C15 ZrZn2
functional: PBE
volume: 17 Å³ per atom
measured: volume 16.86 Å³/atom (diffraction)

In2PAs in P3m1
functional: PBE+D3(BJ)
volume: 27 Å³ per atom